How well do first-principles methods describe CrF4 (C2/c)?

Volume. In the lab it is 12.42 Å³/atom (diffraction). Calculations give 12.52 Å³/atom with r2SCAN+U and 11.68 Å³/atom with r2SCAN+U+rVV10.